1. TaTe$_{3}$ (space group P2$_{1}$/m, no. 11): r2SCAN+D3(BJ)-ATM+SOC (remark: doubtful: it includes the strain energy of another functional's geometry) enthalpy of formation -0.34 eV/atom
2. MgCd$_{2}$S$_{3}$(010) (space group Cmc2$_{1}$, no. 36), 10.6-Å-thick slab: optPBE-vdW (remark: doubtful: it includes the strain energy of another functional's geometry) surface energy per unit area 0.54 J/m^2
3. SrPtZn(11$\bar{2}$0) (space group P$\bar{6}$m2, no. 187), 10.8-Å-thick slab: DFT-r2SCAN work function Φ 3.11 eV
4. ordered NbW$_{0.5}$Mo$_{0.5}$ (space group P4/mmm, no. 123): DFT-r2SCAN lattice parameter a 3.222 Å, unit-cell edge length c 6.448 Å
5. ordered In$_{0.5}$Ga$_{0.5}$S(010) (space group P2$_{1}$/m, no. 11), 11.0-Å-thick slab: HISS conduction band minimum below the vacuum level 3.44 eV
6. SrLa$_{2}$P(11$\bar{2}$0) (space group R3m, no. 160), 6.1-Å-thick slab: DFT-HSE06 work function Φ 2.53 eV
7. CoNiZnGe(110) (space group F$\bar{4}$3m, no. 216), 8.1-Å-thick slab: HSE12s (remark: doubtful: it includes the strain energy of another functional's geometry) surface energy per unit area 1.09 J/m^2
8. AgInSeTe (space group Cc), (010) surface, 13.3 Å film: LAK ionization potential (IP) 5.52 eV
9. Nb2TaVGe4Sb4 (space group I4mm): PET-OMat-S (machine-learned potential) average volume per atom 19.1 Å³/atom
10. ordered YTe$_{0.5}$S$_{0.5}$ (space group R3m, no. 160): r2SCAN+rVV10 average volume per atom 24.7 Å³/atom
11. BaAgSF (space group P4/nmm), (100) surface, 8.4 Å film: DFT-r2SCAN conduction band minimum below the vacuum level 2.19 eV
12. SrNiCu$_{2}$ (space group R3m, no. 160), neutral copper vacancy (site 1 of 2), 32-atom supercell: DFT-HSE06 density of states within about 0.4 eV of the Fermi energy 0.350 states/eV per atom
13. ordered Ga$_{0.8}$Al$_{0.2}$Sb(100) (space group I$\bar{4}$m2, no. 119), 6.5-Å-thick slab: HISS theoretical smallest direct gap 1.033 eV [measured: Ga0.8Al0.2Sb (alloy, F-43m): band gap 0.94 eV (300 K, cast ingot, p-type 8.6e17 to 2.8e18 cm-3, optical)]
14. K$_{4}$Ag$_{3}$AuC$_{8}$ (space group Fmmm, no. 69): DFT-r2SCAN directional harmonic mean hole mass ⟨1/m$_{h}$*⟩⁻¹ 1.924 mₑ, mixing enthalpy with respect to P42/mmc KAgC$_{2}$ and P42/mmc KAuC$_{2}$ -0.468 meV/atom
15. wurtz-stannite MgCu$_{2}$SiS$_{4}$: DFT-r2SCAN lattice parameter a 7.542 Å, length of lattice vector b 6.406 Å, unit-cell edge length c 6.170 Å [measured: a = 7.563, b = 6.448, c = 6.179 Å (single crystal, single-crystal X-ray diffraction, on the paper's own axes)]
16. barium chromate(VI) (space group Cmcm, no. 63), (100) surface, 7.7-Å-thick slab: v2-sregTM conduction band minimum below the vacuum level 4.23 eV
17. MoPtNi2 (space group I4/mmm), (100) surface, 7.5 Å film: DFT-HSE06 work function Φ 4.95 eV
18. InGa2AlO6 (space group R-3): DFT-HSE06 lattice parameter a 5.156 Å, unit-cell edge length c 13.64 Å, ρ$_{calc}$ 5.982 g/cc, avg. NN distance r$_{NN}$ 1.928 Å, shortest interatomic distance 1.899 Å
19. MnGaSi(001) (space group I4/mmm, no. 139), 9.2-Å-thick slab: DFT-PBEsol work function Φ 3.65 eV
20. Ta$_{6}$Cr$_{5}$Mn (space group Immm, no. 71): SevenNet-0 (machine-learned potential) (remark: without LO-TO splitting) highest-frequency Γ mode without LO–TO splitting 208 1/cm
21. orthorhombic europous iodide (space group Pbca, no. 61): DFT-r2SCAN largest single-site spin moment (m$_{max}$) 6.986 μB
22. VSn$_{4}$Se$_{10}$ (space group C2/m, no. 12): PBEsol+DMFT highest long-lived on-site d-electron moment in the paramagnetic (PM) phase 1.403 μB, maximum instantaneous local moment of a d shell 2.138 μB, quasi-particle mass in units of the bare band mass 1.964
23. TiV$_{5}$(100) (space group Cmmm, no. 65), 6.4-Å-thick slab: DFT-HSE06 theoretical band gap 0.00 eV
24. scandium sesquitelluride(0001) (space group R$\bar{3}$c, no. 167), 6.6-Å-thick slab: DFT-PBEsol conduction band minimum below the vacuum level 4.36 eV
25. WMoGe2 (space group P-6m2), (11-20) surface, 11.1 Å film: optB88-vdW work function Φ 4.42 eV
26. chalcopyrite zinc tin diarsenide (space group I$\bar{4}$2d, no. 122): DFT-HSE06 theoretical maximum bandgap in the neighbourhood of the Fermi energy 0.770 eV, theoretical electronic gap between occupied and empty levels 0.770 eV [measured: band gap 0.7 eV (polycrystal, thermal gap from Arrhenius slope of high-temperature conductivity)]
27. SrCrF$_{6}$(11$\bar{2}$0) (space group R$\bar{3}$m, no. 166), 10.7-Å-thick slab: vdW-DF2 work function Φ 7.40 eV
28. ordered Ba$_{0.5}$Sr$_{0.5}$Al$_{2}$ (space group F$\bar{4}$3m, no. 216), substitutional lanthanum impurity at the strontium site, site fraction 1/4: DFT-r2SCAN density of states within about 0.4 eV of the Fermi energy 0.466 states/eV per atom
29. InSbCl6 (space group P312), neutral Cl vacancy, 24-atom cell: HSE06+D3(BJ) theoretical electronic gap between occupied and empty levels 1.296 eV, net spin magnetic moment per cell 1 μB, largest single-site spin moment (m$_{max}$) 0.262 μB
30. RbTe (space group P$\bar{6}$2m, no. 189): vdW-DF2 enthalpy of formation -0.94 eV/atom
31. Ni$_{3}$AgSn$_{3}$(010) (space group Cm, no. 8), 10.2-Å-thick slab: DFT-r2SCAN theoretical band gap 0.00 eV
32. alpha-Sn (space group Fd-3m), Mo substituting for Sn, 1 in 32: AM05 density of states within about 0.4 eV of the Fermi energy 0.181 states/eV per atom, net spin magnetic moment per cell 2.044 μB, largest single-site spin moment (m$_{max}$) 1.837 μB